Simulation summary

Experiment gives MoSe2 (P63/mmc) a hole mass of 0.6 m_e (monolayer, 80 K, micro-ARPES). MoSe2 (molybdenum diselenide) in P-6m2 (at p = 4 GPa) was studied in r2SCAN+rVV10, where its reciprocal of the direction-averaged inverse hole effective mass equals 0.887 m₀. USn in Pm-3m was studied in rVV10, where its net spin moment equals 1.7 μB/atom.